La2EuS4 (I-42d) by r2SCAN meta-GGA → density 5.52 g/cm³, energy above competing phases -15 meV/atom, cohesive energy 5.64 eV/atom
TmScS3 (Pnma) by DFT (PBE) → energy of formation -1.99 eV/atom
BaAuSn (P-6m2) by r2SCAN meta-GGA → computed band gap 0.00 eV
Ba3NiSb6 (C2/m) by r2SCAN meta-GGA → energy of formation -0.71 eV/atom
stibnite Sb2S3 by a Pourbaix diagram (r²SCAN+D4, with tabulated energies of ions and oxides) → largest share of its atoms other than O and H that dissolve or leave as gas at pH 1 from −0.7 to 0.7 V 100 %, volume of the solids with oxygen that it turns into where it is least stable at pH 1 from −0.7 to 0.7 V, over its own 0.6, largest driving force to decompose in water at pH 1 from −0.7 to 0.7 V 2.12 eV per atom
Tl5YS4 (P2/m) by r²SCAN+rVV10 → volume 28.0 Å³/atom
LiCaPb2 (Fm-3m) by r2SCAN meta-GGA → volume 26.7 Å³/atom
Cu3Au2O6 (C2) by HSE06 hybrid DFT → computed least direct gap 1.79 eV
BaInSi (P3m1) by DFT (PBE) → density 4.99 g/cm³, energy above competing phases 85 meV/atom, cohesive energy 3.28 eV/atom, states at Fermi level 0.52 per eV per atom
KCuThS3 (Cmcm) by r2SCAN meta-GGA → volume 25.1 Å³/atom
VF4 (I4/mmm) by r²SCAN+U+rVV10 → volume 11.7 Å³/atom; vs lab value: VF4 (P21/c): volume = 12.83 Å³/atom (diffraction)
BaAgP (P63/mmc) by HSE06 hybrid DFT → energy of formation -0.85 eV/atom
wurtzite MnO by r²SCAN+rVV10 → largest atomic moment 3.86 μB, magnetisation 0.00 T, lead of parallel spins over the best other order -238 meV per magnetic atom; vs lab value: MnO (Fm-3m): ordered moment = 4.58 μB (for Mn)
NaHoO2 (R-3m) by r2SCAN meta-GGA (remark: 4f moments left out) → net moment 0.00 μB/atom
Gd6PdZn3 (Immm) by a learned potential, which relaxed it where DFT didn't → volume, as a learned potential alone relaxes it 25.04 Å³ per atom, formation energy, as a learned potential alone relaxes it -0.338 eV per atom, energy above rivals, as a learned potential alone relaxes it 45 meV per atom
Lu4AgCu3O12 (Pm) by DFT (PBEsol) → density 8.43 g/cm³